tetragonal Pb5 Sn1 in I-4m2 (at 1 GPa) was studied in PBEsol, where its volume equals 39 Å³/atom. Within PBE+rVV10L, orthorhombic ordered Ba₀.₅Sr₀.₅HfO₃ in Pmm2 (+1% biaxial strain in the (100) plane) is found to have a mean electron effective mass of 0.49 m_e. Within PBE+D3(BJ), NaSH in P4/nmm is found to have a theoretical smallest direct gap of 3.278 eV. In experiments on ZnS (P63mc), the volume is 19.81 Å³/atom (diffraction). Within Stillinger-Weber (force field), 2H-zinc(II) sulfide (started as wurtzite) is found to have a volume of 20 Å³/atom.